Simulation summary

Ba3BPO3 (P6_3/mmc), (0001) in-plane biaxial strain of +2%
functional: HSE06@PBE
computed band gap E_g: 2.10 eV

Na3InF6 (sodium hexafluoroindate) (Fm-3m)
functional: HSE06@PBE
computed band gap E_g: 6.94 eV

tetragonal perovskite PTO, at the lattice parameters of BaTiO3
functional: GW (G0W0 from PBE)
computed band gap E_g: 3.37 eV

vacancy-ordered double perovskite Cs2SnCl6 (Fm-3m), at 0.5 GPa
functional: WC
computed band gap E_g: 2.59 eV
expt.: Cs2SnCl6 (Fm-3m) at ambient pressure: optical gap 4.53 eV (powder, diffuse reflectance)

ZrSiC2 (P6_3mc)
functional: DFT-LDA
computed band gap E_g: 0.59 eV

CaCd3Zn2S6 (P3m1)
functional: LDA (VWN)
computed band gap E_g: 1.25 eV

GeSb2Se4 (R3m)
functional: HSEsol
remark: doubtful
computed band gap E_g: 0.33 eV

B1 aluminum nitride
functional: DFT (PBEsol)
computed band gap E_g: 4.59 eV
expt.: AlN (hexagonal, P63mc): band gap 6.0 eV